DFT results

LiCo₅F₁₂ [No. 65] by r2SCAN+U -> magnetisation 0.23 T, spin polarisation at Fermi level -100 %
Ag2Au6Sn [C2/m] by DFT (r2SCAN) -> plasma frequency 6.76 eV, rms Fermi velocity 10.5 ×10⁵ m/s, resistivity times mean free path 11.8 ×10⁻¹⁶ Ω m², lowest plasma frequency 6.43 eV, highest plasma frequency 7.01 eV, resistivity times mean free path along best axis 11.2 ×10⁻¹⁶ Ω m²
K3Bi2PuS6 [C2/m] by r2SCAN+rVV10 shifted to the HSE06 gap -> refractive index at long wavelengths 2.34, electronic permittivity 5.46, refractive index at 589 nm 2.44, birefringence at long wavelengths 0.180, birefringence at 589 nm 0.215, Abbe number 18
alpha-LiAlO₂ [No. 166] by DFT (r2SCAN) -> quadrupole coupling size (Al) 2.12 MHz, highest NQR line (Al) 0.636 MHz, field gradient Vzz (O) -1.29 ×10²¹ V/m², field gradient's asymmetry (O) 0.00, quadrupole coupling size (O) 0.800 MHz, highest NQR line (O) 0.240 MHz [measured: LiAlO2 (P41212): quadrupole coupling 3.33 MHz (for Al, for ²⁷Al, by nuclear magnetic resonance, on a single crystal)]
Pb(SeH)I [No. 186] by r2SCAN+rVV10 -> mean electron effective mass 0.49 electron masses
stumpflite (PtSb) by DFT (r2SCAN) -> reflectance (450 nm) 62 %, reflectance (550 nm) 67 %, reflectance (633 nm) 70 %, reflectance (650 nm) 71 %
YAg6Al6 [Immm] by DFT (r2SCAN) -> bulk modulus 99 GPa
RhIrPt [No. 107] by DFT (r2SCAN) -> mean Bader basin volume (Rh) 13.2 Å³, mean Bader basin volume (Ir) 14.6 Å³, mean Bader basin volume (Pt) 15.5 Å³
KNaZnS₂ [No. 15] by r2SCAN+rVV10 -> mean Bader charge (K) 0.82 e, mean Bader charge (Na) 0.83 e, mean Bader charge (Zn) 0.91 e, mean Bader charge (S) -1.28 e
Na₂CeCu₂Se₄ [No. 12] by DFT (r2SCAN) -> field gradient Vzz (Na) 0.39 ×10²¹ V/m², field gradient's asymmetry (Na) 0.35, quadrupole coupling size (Na) 0.993 MHz, highest NQR line (Na) 0.507 MHz, field gradient Vzz (Cu) 1.33 ×10²¹ V/m², field gradient's asymmetry (Cu) 0.62
La₂AuSn [No. 11] by DFT (r2SCAN) -> mean Bader charge (La) 1.44 e, mean Bader charge (Au) -1.50 e, mean Bader charge (Sn) -1.38 e
Y₂AuGa₃ [No. 156] by DFT (r2SCAN) -> interband ε2 (0.5 eV) 10, interband ε2 (0.75 eV) 15, interband ε2 (1 eV) 22, interband ε2 (1.25 eV) 35, interband ε2 (1.5 eV) 29, interband ε2 (2 eV) 33